Simulation summary

Calculations on Ga3P2As (space group P3m1) with PET-OMat-S (machine-learned potential) (remark: without LO-TO splitting) yield a top zone-centre optical mode of 355 1/cm.
Calculations on LaNaOS (space group P4/nmm, #129) with DFT (PBEsol) (remark: without LO-TO splitting) yield a top zone-centre optical mode of 478 1/cm.
Calculations on a two-dimensional structure of ReSSe with DFT (PBE) (remark: without LO-TO splitting) yield a top zone-centre optical mode of 365 1/cm.
With PBEsol+D3(BJ)-ATM, we obtain for ZnSe (space group P4/nmm) (+3% biaxial strain in the (001) plane) (remark: without LO-TO splitting) a top zone-centre optical mode of 229 1/cm. When unstrained ZnSe (zincblende, F-43m) is measured, the highest zone-centre phonon is 207 cm⁻¹ (Raman scattering).
Calculations on In6PAs4Sb (space group R3, #146) with MACE-MPA-0 (machine-learned potential) (remark: without LO-TO splitting) yield a top zone-centre optical mode of 291 1/cm.
With DFT (PBEsol), we obtain for zinc-blende GaP (space group F-43m) (+2% biaxial strain in the (110) plane) (remark: without LO-TO splitting) a top zone-centre optical mode of 349 1/cm. Measurements on unstrained GaP (F-43m) find a highest zone-centre phonon of 364.8 cm⁻¹ (far-infrared ellipsometry).
With DFT (PBEsol), we obtain for L12 Pt3Mn (space group Pm-3m, #221) (remark: without LO-TO splitting) a top zone-centre optical mode of 210 1/cm.
Calculations on MgZnO2 (space group R3m, #160) (ε_biax = +1% in the (0001) plane) with DFT (PBE) (remark: without LO-TO splitting) yield a top zone-centre optical mode of 521 1/cm.
Calculations on GaAlAs2 (space group P3m1, #156) (ε_biax = -0.8% in the (0001) plane) with GFN1-xTB (tight binding) (remark: without LO-TO splitting) yield a top zone-centre optical mode of 330 1/cm.
With DFT (PBE), we obtain for cubic BAs (space group F-43m) (+1% biaxial strain in the (001) plane) (remark: without LO-TO splitting) a top zone-centre optical mode of 670 1/cm. In the lab, unstrained BAs (zinc blende, F-43m) shows a highest zone-centre phonon of 697.7 cm⁻¹ (single crystal, Raman spectroscopy).
With PET-MAD-S 1.6 (machine-learned potential), we obtain for a two-dimensional structure of MoSTe (-1.5% in-plane biaxial strain) (remark: without LO-TO splitting) a top zone-centre optical mode of 393 1/cm.
Calculations on Co3PtSi4 (space group R3, #146) with GFN1-xTB (tight binding) (remark: without LO-TO splitting) yield a top zone-centre optical mode of 391 1/cm.
Calculations on Ga2Al4PAs5 (space group Cm, #8) with MACE-MPA-0 (machine-learned potential) (remark: without LO-TO splitting) yield a top zone-centre optical mode of 390 1/cm.
Calculations on CoNiAl2 (space group P4/mmm, #123) with DFT-LDA (remark: without LO-TO splitting) yield a top zone-centre optical mode of 397 1/cm.
With DFT (PBE), we obtain for otavite (CdCO3) (remark: without LO-TO splitting) a top zone-centre optical mode of 1354 1/cm. In the lab, it shows a highest zone-centre phonon of 1393 cm⁻¹ (powder, Raman at ambient conditions).
Calculations on ScGaN2 (space group P3m1, #156) with DFT (PBE) (remark: without LO-TO splitting) yield a top zone-centre optical mode of 601 1/cm.
Calculations on TiS2 (space group P-3m1) with PBE+D3(BJ) (remark: without LO-TO splitting) yield a top zone-centre optical mode of 384 1/cm.
Calculations on TaLiS2 (space group P63/mmc) with r2SCAN meta-GGA (remark: without LO-TO splitting) yield a top zone-centre optical mode of 636 1/cm.
With DFT-LDA, we obtain for CdZnO2 (space group P3m1, #156) (ε_biax = -2.25% in the (0001) plane) (remark: without LO-TO splitting) a top zone-centre optical mode of 583 1/cm.
With r2SCAN meta-GGA, we obtain for TiRuIrAl (space group P4mm, #99) (+3.6% biaxial strain parallel to (110), zero out-of-plane strain) (remark: without LO-TO splitting) a top zone-centre optical mode of 365 1/cm.
With DFT (PBE), we obtain for BAlN2 (space group P3m1) (remark: without LO-TO splitting) a top zone-centre optical mode of 1168 1/cm.
With rVV10, we obtain for beta-brass (CuZn) (space group Pm-3m, #221) (remark: without LO-TO splitting) a top zone-centre optical mode of 193 1/cm.
Calculations on LuB3O6 (space group C2, #5) with DFT (PBE) (remark: without LO-TO splitting) yield a top zone-centre optical mode of 1473 1/cm.
With PBE+D3(BJ), we obtain for WMoSe4 (space group Pmmn, #59) (under uniaxial strain of +1% in the [010] direction, other dimensions fixed) (remark: without LO-TO splitting) a top zone-centre optical mode of 338 1/cm.